{"compound": "triclinic C₇H₅NO₅", "space_group": "#2", "system": "+0.8% biaxial strain parallel to (100)", "method": "DD-r2SCANH", "calculated VBM–CBM gap [eV]": 5.17}
{"compound": "tetragonal MgNi₅Sn", "space_group": "#123", "system": "same cell size and shape as MgPd₅Sn", "method": "HSE06", "calculated VBM–CBM gap [eV]": 0.00}
{"compound": "Pb3TaTi2O9", "space_group": "P-3m1", "method": "HSE06", "calculated VBM–CBM gap [eV]": 0.00}
{"compound": "cubic AgCu₇", "space_group": "#225", "method": "N12", "calculated VBM–CBM gap [eV]": 0.00}
{"compound": "triclinic ordered MgAs₀.₅P₃.₅", "space_group": "#1", "system": "ε_[001] = -3%, uniaxial", "method": "HSE06", "calculated VBM–CBM gap [eV]": 0.98}
{"compound": "monoclinic Lu₂Si₂O₇", "space_group": "#12", "method": "B3PW91", "calculated VBM–CBM gap [eV]": 6.79, "observed": "optical gap 7.15 eV (10 K, exciton peak in synchrotron VUV luminescence excitation)"}
{"compound": "tetragonal Au₄MnSe₄", "space_group": "#121", "system": "same cell size and shape as Au₄MnTe₄", "method": "HSE06", "calculated VBM–CBM gap [eV]": 0.00}
{"compound": "orthorhombic BaCaTi₂O₆", "space_group": "#25", "method": "HSE12", "calculated VBM–CBM gap [eV]": 4.24}
{"compound": "IrSi4O10", "space_group": "P4/ncc", "method": "rVV10+U+SOC", "calculated VBM–CBM gap [eV]": 0.52}
{"compound": "tetragonal CaFe₂Si₂", "space_group": "#139", "system": "ε_[001] = -1%, uniaxial", "method": "PBEsol+SOC", "calculated VBM–CBM gap [eV]": 0.00}
{"compound": "orthorhombic CuPt₂CoAl₄", "space_group": "#65", "method": "r²SCAN", "calculated VBM–CBM gap [eV]": 0.00}
{"compound": "monoclinic YScSe₂O₆F₂", "space_group": "#6", "system": "+1.6% biaxial strain parallel to (010)", "method": "RS-DDH", "calculated VBM–CBM gap [eV]": 6.54}
{"compound": "Co5Pd", "space_group": "P-3m1", "method": "HISS", "calculated VBM–CBM gap [eV]": 0.00}
{"compound": "monoclinic In₂Ga₂Te₃Se₃", "space_group": "#8", "system": "same cell size and shape as In₂Ga₂Te₃S₃", "method": "rev-vdW-DF2", "calculated VBM–CBM gap [eV]": 0.23}
{"compound": "AgAuCdSiS4", "space_group": "I-4", "method": "GW (G₀W₀@HSE06)", "calculated VBM–CBM gap [eV]": 1.87}
{"compound": "orthorhombic Sc₂Te₃", "space_group": "#70", "system": "at 2 GPa", "method": "LDA", "calculated VBM–CBM gap [eV]": 0.00}
{"compound": "MnCo2Cu4Pt", "space_group": "Fmm2", "method": "PBEsol+DMFT", "calculated VBM–CBM gap [eV]": 0.00}
{"compound": "monoclinic ZrTiSe₂S₂", "space_group": "#10", "method": "HSE06+D3", "calculated VBM–CBM gap [eV]": 0.73}
{"compound": "monoclinic CaO₂", "space_group": "#15", "method": "B3PW91", "calculated VBM–CBM gap [eV]": 5.58}
{"compound": "cubic TiPtNiGa", "space_group": "#216", "method": "PBEsol", "calculated VBM–CBM gap [eV]": 0.00}
{"compound": "monoclinic C₆H₁₁I₃N₂O", "space_group": "#14", "system": "at 2 GPa", "method": "HSE06", "calculated VBM–CBM gap [eV]": 2.98}
{"compound": "monoclinic Hf₂Ti₄NiSb", "space_group": "#6", "system": "-1.6% biaxial strain parallel to (100)", "method": "PBEsol", "calculated VBM–CBM gap [eV]": 0.00}
{"compound": "triclinic CuAgSb₂O₄", "space_group": "#1", "method": "evGW0@PBEsol", "calculated VBM–CBM gap [eV]": 2.49}
{"compound": "orthorhombic Hf₄Zr₂FeAs₂", "space_group": "#38", "system": "ε_[010] = -3%, uniaxial", "method": "HSE06", "calculated VBM–CBM gap [eV]": 0.00}
{"compound": "Sc4AlInSi4", "space_group": "P4/m", "method": "PBEsol", "calculated VBM–CBM gap [eV]": 0.00}
{"compound": "orthorhombic NOCl", "space_group": "#62", "system": "at 4 GPa", "method": "r2SCANh", "remark": "doubtful: the step to a band edge, which was taken from another method's bands, may not hold here", "calculated VBM–CBM gap [eV]": 2.62}
{"compound": "orthorhombic CuHg₂GaS₄", "space_group": "#42", "method": "HSE06", "calculated VBM–CBM gap [eV]": 1.08}
{"compound": "RuIn2", "space_group": "Fddd", "method": "HSE06", "calculated VBM–CBM gap [eV]": 0.00}
{"compound": "monoclinic AuSnAs", "space_group": "#5", "method": "TM", "remark": "doubtful: it relaxed to a cell whose proportions differ from the given one's by over 8%", "calculated VBM–CBM gap [eV]": 0.00}
{"compound": "tetragonal Ga₄Bi₃Sb", "space_group": "#107", "method": "MS-B86bl", "calculated VBM–CBM gap [eV]": 0.00}
{"compound": "rhombohedral Cd₆Cu", "space_group": "#148", "system": "same cell size and shape as Ag₆Cu", "method": "PBEsol+SOC", "calculated VBM–CBM gap [eV]": 0.00}
{"compound": "InGaPSb", "space_group": "P2221", "method": "PBE0-1/3", "calculated VBM–CBM gap [eV]": 1.54}